DFT results

| Compound | Space group | System | Method | Atomic volume [Å^3/atom] | observed |
|---|---|---|---|---|---|
| MnLaSbO6 | P312, trigonal | biaxially strained by +2% in the (0001) plane | r2SCAN+rVV10 | 13 | - |
| rocksalt yttrium antimonide | Fm-3m, cubic | - | WC | 29 | volume 29.28 Å³/atom (diffraction) |